r2SCAN run on In2O3 in the amorphous phase, In atom (bonded to 6 O; to 5 O without the defect; 3.10 Å from the defect) at interstitial H (charge -1; as H on metal; nearest metals In at 1.7 Å, In at 2.0 Å, In at 3.0 Å, In at 3.1 Å and In at 3.1 Å) (remark: not checked against measurements; a learned potential made the glass; usually not the lowest form at this charge; includes a lasting rearrangement of the glass; without the cell's charged background, about 0.2 eV higher per unit of positive charge; with the core hole its sign may differ) finished: initial-state chemical shift of the In 1s binding energy from its mean in the defect-free film = 0.08 eV, initial-state In 1s core-level binding energy shift relative to the same atom in the defect-free structure = 0.12 eV
scalar-relativistic CCSD(T) run on isolated V⁰–Lu⁰ atom pair, CM-frame energies, classical scattering off the repulsive wall of the lowest electronic state found (remark: not checked against measurements; less sure, as one determinant describes the pair poorly) finished: momentum transfer cross-section σmt at a collision energy of 100 eV = 3.92 Å², momentum transfer cross-section σmt at a collision energy of 300 eV = 2.52 Å², momentum transfer cross-section σmt at a collision energy of 1000 eV = 1.45 Å², momentum transfer cross-section σmt at a collision energy of 3000 eV = 0.783 Å²
r2SCAN-D4//ωB97X-D3(BJ) run on dissociation of RhH(CO)2 into Rh(CO)2 and H in the gas phase (remark: not checked against measurements) finished: bond dissociation energy at 0 K = 2.87 eV
rev-vdW-DF2 with spin-orbit coupling run on 4-layer MoS2 with AbA BcB CaC AbA stacking, site order bottom to top, uppercase = anion, symmetric double-gate doping, Tel = 300 K, fixed ions (remark: not checked against measurements; rough if the carriers fill a light pocket) finished: height of the Fermi level above the top of the valence band at 3×10¹³ holes per square centimeter = -84 meV, height of the Fermi level above the top of the valence band at 1×10¹³ holes per square centimeter = -19 meV, height of the Fermi level above the top of the valence band at 0.3×10¹³ holes per square centimeter = 23 meV, Fermi level (CBM set to zero) when doped with 0.3×10¹³ electrons per square centimetre = -58 meV, Fermi level (CBM set to zero) when doped with 1×10¹³ electrons per square centimetre = -24 meV, Fermi level (CBM set to zero) when doped with 3×10¹³ electrons per square centimetre = 10 meV
transition-state theory with Eckart tunneling on r2SCAN-D4//ωB97X-D3(BJ) run on gas-phase ligand-exchange reaction Ni(CH2CHCH2)2 + AlCl3 → Ni(CH2CHCH2)Cl + Al(CH2CHCH2)Cl2 (remark: not checked against measurements; in ωB97M-V at 300 °C it's limited by the products' separation, so only an upper bound; a lower saddle may exist; overstated, as the saddle lies below the reactants) finished: log10 of the high-pressure-limit rate constant (cm³ molecule⁻¹ s⁻¹) at 100 °C = -24.4, log10 of the high-pressure-limit rate constant (cm³ molecule⁻¹ s⁻¹) at 200 °C = -20.7, log10 of the high-pressure-limit rate constant (cm³ molecule⁻¹ s⁻¹) at 300 °C = -18.3, log10 of the high-pressure-limit rate constant (cm³ molecule⁻¹ s⁻¹) at 400 °C = -16.7
r2SCAN ΔSCF on r2SCAN+rVV10 geometries run on hydroxylated α-Al2O3(0001), with 15.3 bridging OH per nm², C atom (bonded to 2 O and C) of intact adsorbed CF3COOH, coverage 0.73 per nm² (remark: not checked against measurements; partly dissociated, with a bond stretched by over 18%; less sure, as electrons probably drifted into a level that the hole pulls down) finished: C 1s core-electron binding energy shift (ΔCEBE) relative to C bound to 2 O and C in an isolated CF3COOH molecule = -2.79 eV, C 1s final-state shift vs. C with 2 O and one C as nearest neighbors in CF3COOH vapor = -1.28 eV
r2SCAN+rVV10 run on SiMe2Cl2 adsorbed on bare cubic TaN(100), distorted, 0.65 intact molecules per nm² (remark: partly dissociated, with a bond stretched by over 18%; the thin slab distorts; the surface is metastable, as it has a lower form; at best metastable, as a reacted form is lower in r2SCAN+rVV10) finished: adsorbate charge state from Bader charge analysis (net charge, electron gain negative) = 0.06 e, adsorption-induced work function change = -0.07 eV
r2SCAN+rVV10 on rev-vdW-DF2 geometries run on (100) face of bare copper, ordered monolayer of the thiol C4H10S (R-SH → RS* + ½ H2, R = butyl), 5.26 molecules/nm², 2 per cell (remark: this kind of calculation missed its lab check; without the metal adatoms that real thiolates bind; such changes were mostly too negative) finished: overlayer-induced change in work function ΔW = -1.84 eV
harmonic transition-state theory on RPBE//rev-vdW-DF2 run on surface reaction SiH3I* → SiH2I* + H* on the Si-terminated IrSi(011) surface (axes b < a < c) (remark: the saddle has no imaginary mode on a rigid slab; it probably has a faster way to split; the saddle is mainly another motion than the bond's breaking) finished: log10(k_rev/s⁻¹) at 300 °C, per site at unit coverages = -0.4, log10 of the reaction probability per gas-surface collision at 300 °C = -5.4
r2SCAN+rVV10 run on bare molybdenum(110), HfCl4 adsorbed on a full inhibitor layer of aniline (bound by aniline → C6H6N* + ½ H2; 2.6 per nm²), less one molecule per cell,, 1.54 nm² of surface per supercell (remark: not checked against measurements) finished: molecular adsorption energy (negative if bound) = -2.90 eV
PBEsol run on silicon (001) (clean, 2x1 reconstruction), band of the antisymmetric Si-C stretch of C bonded to four Si (mixed with the motion of the slab's own bonds; twist of SiH2 bonded to C and Si; one mode per cell) at the reacting site after the step Si2H6(g) → Si2H5* + H* (at the two atoms of one dimer (bare Si and bare C)), computational cell 2.4 nm² in area (remark: the product may have lower forms; less sure, as it couples to atoms that were held) finished: ω_harm = 610 cm^-1
HSE06 run on oxygen vacancy in amorphous mixed In–Ga oxide, metal ratio In:Ga = 1:2, O site with 2 In + 2 Ga neighbours, averaged over 4 sites, EF = CBM, ½O2 reference (remark: a learned potential made the glass; not checked against measurements; some of its traps are shallow in r2SCAN, and may ionise in a larger cell) finished: E_form, charge state 0 = 3.50 eV
PBE0-D3(BJ)/SMD//B3LYP-D4 run on oxidation of the Ga–As bond in the GaAs cluster model Ga(OH)2(H2O)-AsH2 by H2O2 in aqueous solution, 4 additional explicit water molecules, 1 M etchant, stepwise oxidation (remark: this method missed its lab check; the metal has fewer neighbors than in many solids, so may react far more easily than its film; the metal may hold too few waters; ωB97M-V's barriers on metals are below measured ones) finished: ΔG‡ at 25 °C (maximum rise in G from the reactants or any prior minimum) = 90.1 kJ mol⁻¹, per-bond log10 TST rate (rate in s⁻¹) for 1 M etchant at T = 25 °C = -3.0
r2SCAN-D4//ωB97X-D3(BJ) run on the gas-phase dissociation OsS → Os + S (remark: not checked against measurements; includes a large, rough spin-orbit shift) finished: bond dissociation energy at 0 K = 4.30 eV
HSE06-D3(BJ)//r2SCAN+rVV10 run on LaF3(0001) facet, reaction La* + F* + C2H6(g) → La(C2H5)* + HF(g) at a top La atom (originally bonded to 9 F), periodic surface cell, 1.33 nm² in area (remark: not checked against measurements) finished: ΔE of ligand uptake = 2.85 eV
ωB97M-V//ωB97X-D3(BJ) run on the gas-phase dissociative electron attachment e⁻ + SH(OEt) → SH⁻ + OEt (remark: not checked against measurements; a structure keeps a stray imaginary mode) finished: thermochemical threshold Eth(0 K) = 0.26 eV
r2SCAN+rVV10//rev-vdW-DF2 run on CCHCHCHCC(ads) on Al3Sc(111) with Al/Sc termination (remark: the same calculation in rev-vdW-DF2 missed its lab check) finished: ΔE_form (ref. CH4(g) and H2(g)) = 8.92 eV
r2SCAN-D4//PBE0-D3(BJ) run on gas-phase reaction Ge(tBu)Cl3 → GeHCl3 + Me2C=CH2 (remark: not checked against measurements) finished: enthalpy of activation at 298 K (one step) = 341.8 kJ mol⁻¹
PBE0-D3(BJ)//ωB97X-D3(BJ) run on S⁻ formation from gaseous CrS2 by electron-induced ion-pair dissociation, leaving CrS⁺ (remark: not checked against measurements) finished: thermochemical threshold Eth(0 K) = 8.85 eV
LAK on r2SCAN geometries run on amorphous In-Ga oxide (In:Ga = 1:5), Ga atom (neighbours O at 1.79, 1.88 and 2.00 Å; H at 1.53 Å; nearest metal Ga at 3.01 Å; 1.53 Å from the defect) at an O vacancy holding one H (charge +1; as H on metal; the missing O was bonded to 3 Ga; nearest metals Ga at 2.0 Å, Ga at 2.2 Å, Ga at 2.7 Å, Ga at 3.0 Å and Ga at 3.3 Å) (remark: such values missed their lab check; a learned potential made the glass; includes a lasting rearrangement of the glass) finished: C_Q(⁷¹Ga) = -36.3 MHz, ηQ = 0.76
r2SCAN+rVV10 on rescaled PBEsol geometries run on Rh (Fm-3m), (100) surface, unreconstructed (remark: not checked against measurements) finished: E_vac − EF = 5.19 eV; vs experiment: work function 5.3 eV (single crystal, (100) face, recommended value from a review of measurements)
r2SCAN run on amorphous InGaZnO4 of low density (5.24 g/cm³), Zn atom (bonded to 4 O; 2.44 Å from the defect) at interstitial H (charge -1; as a hydroxyl; nearest metals Zn at 2.4 Å, In at 2.6 Å, In at 3.0 Å, Ga at 3.2 Å and Ga at 3.2 Å) (remark: not checked against measurements; a learned potential made the glass; metals trap two of the electrons, and in HSE06 such forms are almost never as stable as charge +1; includes a lasting rearrangement of the glass; without the cell's charged background, about 0.2 eV higher per unit of positive charge; with the core hole its sign may differ) finished: initial-state chemical shift of the Zn 1s binding energy from its mean in the defect-free film = 0.18 eV, initial-state Zn 1s core-level binding energy shift relative to the same atom in the defect-free structure = 0.07 eV
rev-vdW-DF2//r2SCAN+rVV10 run on bare W(110), reaction Mo(CO)6 → Mo(CO)6* (between the inhibitors) at a full inhibitor layer of ethanol (bound by EtOH → C2H5O* + ½ H2; 6.7 per nm²), 1.48 nm² cell (remark: not checked against measurements; the inhibitors move aside, over an unknown barrier) finished: energy of the adsorbed products relative to the separated reactants = -1.01 eV
r2SCAN+rVV10 run on 4H-SiC(0001) surface with one OH on every topmost Si atom, after substitution of Cl for 1.0 OH per nm², reaction OH(surface) + HCl(g) → Cl(surface) + H2O(g), periodic surface cell, 0.98 nm² in area (remark: this method missed its lab check on metals; on the hexagonally stacked one of this polytype's two terraces; the starting surface has a lower form) finished: avg. reaction energy, zero to current coverage = 0.40 eV
transition-state theory on rev-vdW-DF2//r2SCAN+rVV10 run on amorphous Si2N2O with 1.7 NH2, 3.4 OH and 3.4 NH per nm², reaction O-H* + MoCl5 → O-MoCl4* + HCl at a full inhibitor layer of (dimethylamino)trimethylsilane (bound by SiMe3(NMe2) + H* → SiC3H9* + C2H7N; 2.5 per nm²), 1.18 nm² cell, gas at 10 Pa (remark: not checked against measurements; its edge-sharing tetrahedra may be unusually reactive; one patch of a glass that a learned potential made; the slab has a lower form; with estimated vibrations) finished: log10 of net reaction events per site per second at 250 °C, disregarding competing reactions = -20.4, log10 of net reaction events per site per second at 400 °C, disregarding competing reactions = -15.9, log10 of net reaction events per site per second at 550 °C, disregarding competing reactions = -13.1
r2SCAN run on amorphous In-Ga-Zn-O (In:Ga:Zn = 1:1:2), Zn atom (bonded to 4 O; 3.93 Å from the defect) at interstitial H (charge -1; as a hydroxyl; nearest metals Ga at 2.3 Å, Zn at 2.4 Å, Zn at 2.5 Å, Zn at 2.5 Å and In at 3.1 Å) (remark: not checked against measurements; a learned potential made the glass; it may ionize in a larger cell; metals trap two of the electrons, and in HSE06 such forms are almost never as stable as charge +1; without the cell's charged background, about 0.2 eV higher per unit of positive charge; with the core hole its sign may differ) finished: initial-state chemical shift of the Zn 1s binding energy from its mean in the defect-free film = -0.09 eV, initial-state Zn 1s core-level binding energy shift relative to the same atom in the defect-free structure = -0.01 eV
r2SCAN run on amorphous In-Ga-Zn-O (In:Ga:Zn = 5:1:6), O atom (bonded to 4 In and 1 Zn at 1.97 to 2.55 Å), no defects, quench #1 (remark: such values missed their lab check; a learned potential made the glass) finished: oxygen-17 quadrupolar coupling C_Q = -1.73 MHz, ηQ = 0.26
transition-state theory on rev-vdW-DF2//r2SCAN+rVV10 run on bare (100) face of TiN, (benzene)(1,3-cyclohexadiene)ruthenium adsorbed on a full inhibitor layer of bis(dimethylamino)dimethylsilane (bound by SiMe2(NMe2)2 → SiC4H12N* + C2H6N*; 1.1 per nm²), 1.78 nm² of surface per supercell (remark: not checked against measurements; its electronic state is in doubt; with estimated vibrations) finished: Arrhenius Ea for molecular desorption at 250 °C = 0.51 eV, lg(k_des/s⁻¹), molecular desorption, T = 150 °C = 11.8, lg(k_des/s⁻¹), molecular desorption, T = 250 °C = 13.0
optB88-vdW//rev-vdW-DF2 run on dissociation of adsorbed 1,3-cyclohexadiene into adsorbed cyclo[CH2CHCHCHCHCH] and adsorbed H on Ru(10-11), chd: 1,3-cyclohexadiene (remark: the same calculation in rev-vdW-DF2 missed its lab check; the top lies below the separated reactants or products) finished: reaction barrier measured from the adsorbed reactant = -0.07 eV, apparent activation energy relative to the gas-phase reactant = -2.56 eV
PBE0-D3(BJ) run on gas-phase reaction Si(OSiMe3)4 → Si(OSiMe3)3 + OSiMe3 finished: initial-state Si-O bond length for the ligand that is lost = 1.619 angstrom, Wiberg-Mayer bond order to the leaving group (total) = 0.77, relaxed force constant of the cleaved bond, before cleavage = 500 N/m, Bader charge of the leaving ligand in the reactant = -0.83 e, electronic dissociation energy to frozen fragments = 605 kJ mol⁻¹
a mean-field microkinetic model on optB88-vdW//rev-vdW-DF2 (worse than guessing on published processes) run on thermal ALD of NiSi2 on Si-terminated NiSi2(111) from NiCp2, then SiCl4, then H2, doses: 10 Pa for 2 s then 100 Pa for 10 s then 100 Pa for 10 s, with 5 s purges (remark: this model missed its lab check; growth from the precursor alone may be false; the model has no sink for the precursor's carbon, so any that stays limits growth; saturation is unsure, as dense layers rebuild the surface; self-limited growth, off the film's composition, with solid C favoured) finished: net Ni loading per cycle at T = 400 °C = 1.1 atoms/nm², net Si loading per cycle at T = 400 °C = 0.47 atoms/nm²
PBEsol run on (510)[001] Σ13 symmetric tilt GB in CsCl-structured RuAl (remark: not checked against measurements) finished: grain boundary energy = 1.444 J/m2